{"compound": "ordered Mg₀.₂₅Zn₀.₇₅O", "space_group": "Amm2", "system": "+2.25% [001] uniaxial strain, lateral dimensions fixed", "method": "HSE06@PBE", "calculated smallest direct gap [eV]": 2.909, "lab value": "Mg0.25Zn0.75O (alloy, P63mc): band gap = 3.83 eV (film, optical absorption)"}
{"compound": "scandium copper indium oxide ScCu₂InO₄", "space_group": "C2/m", "system": "-4.5% biaxial (010) strain at constant perpendicular cell length", "method": "DFT (LDA)", "remark": "doubtful", "hole mass (harmonic mean over directions) [m_e]": 2.057}
{"compound": "antiperovskite Ca₃SnO", "method": "PET-MAD-S 1.6 (machine-learned potential)", "remark": "without LO-TO splitting", "highest zone-center phonon frequency [cm⁻¹]": 292}
{"compound": "Si4Ge3C", "space_group": "P-43m", "system": "+3% uniaxial strain along [111]", "method": "DFT-PBE", "density of states within about 0.2 eV of the Fermi level [states/eV per atom]": 0.067, "energy relative to the unstrained cell [meV/atom]": 9.021, "uniaxial stress, positive in tension [GPa]": 5.201}
{"compound": "MgZn6O7", "space_group": "Imm2", "system": "+1% biaxial strain in the (001) plane", "method": "DFT-PBE", "longest distance from Mg to its first shell of neighbours [Å]": 1.992, "strain normal to the (001) plane [%]": -1.515}
{"compound": "InGa2As3", "space_group": "P3m1", "method": "DFT-PBEsol", "elastic constant C44 [GPa]": 30.97, "Poisson's ratio (Hill average)": 0.268, "Vickers hardness (empirical estimate) [GPa]": 5.209, "longitudinal speed of sound in a polycrystal [km/s]": 4.487, "transverse speed of sound in a polycrystal [km/s]": 2.527, "elastic Debye temperature [K]": 288.0}
{"compound": "titanium tungsten molybdenum sulfide TiW₂MoS₈", "space_group": "P3m1", "system": "uniaxial strain ε = +3% along [11-20]", "method": "GFN1-xTB (tight binding)", "volume [Å³ per atom]": 17.4}
{"compound": "Ti₂NBr", "space_group": "P-6m2", "system": "+2% biaxial (0001) strain at constant perpendicular cell length", "method": "DFT-PBE", "density of states within about 0.2 eV of the Fermi level [states/eV per atom]": 0.726, "mean Fermi velocity [10⁵ m/s]": 2.726, "energy relative to the unstrained cell [meV/atom]": 11.44, "mean in-plane stress, positive in tension [GPa]": 6.285}
{"compound": "zirconium iron telluride Zr₆FeTe₂", "space_group": "P-62m", "method": "SevenNet-0 (machine-learned potential)", "formation energy [eV per atom]": -0.55}
{"compound": "magnesium cadmium zinc telluride MgCd₃ZnTe₅", "space_group": "Cm", "system": "under biaxial strain of -2% in the (001) plane", "method": "DFT-r2SCAN", "lattice constant a [Å]": 14.81, "lattice constant b [Å]": 4.462, "lattice constant c [Å]": 11.23, "density [g/cm³]": 5.377, "mean distance to the nearest neighbour [Å]": 2.732, "shortest distance from Mg to its first shell of neighbours [Å]": 2.762}
{"compound": "SrGa₂Se₄ (strontium selenogallate)", "space_group": "Cccm", "system": "under biaxial strain of +2.4% in the (010) plane", "method": "DFT-PBEsol", "mean electron effective mass [electron masses]": 0.38}
{"compound": "NaAuCl2", "space_group": "P4/mmm", "system": "on the lattice of NaAgCl2", "method": "DFT-PBE", "mean Fermi velocity [10⁵ m/s]": 3.497}
{"compound": "Mo₆Cu₇ intermetallic", "space_group": "R-3m", "system": "under biaxial strain of +1% in the (0001) plane", "method": "DFT-PBEsol", "volume [Å³ per atom]": 13.2}
{"compound": "titanium tantalum sulfide TiTaS₄", "space_group": "Cmmm", "method": "RPBE", "calculated band gap [eV]": 0.00}
{"compound": "hafnium zirconium titanium oxide HfZr₂TiO₈", "space_group": "Amm2", "method": "SCAN", "remark": "doubtful", "mean electron effective mass [electron masses]": 2.69}
{"compound": "inverse Heusler Mn₂CoGe", "space_group": "F-43m", "system": "+1% [001] uniaxial strain, lateral dimensions fixed", "method": "SCAN", "remark": "doubtful", "net magnetic moment [μB per atom]": 0.75, "lab value": "unstrained Mn2CoGe (F-43m): saturation moment per atom = 0.7475 μB (polycrystal, 5 K, SQUID)"}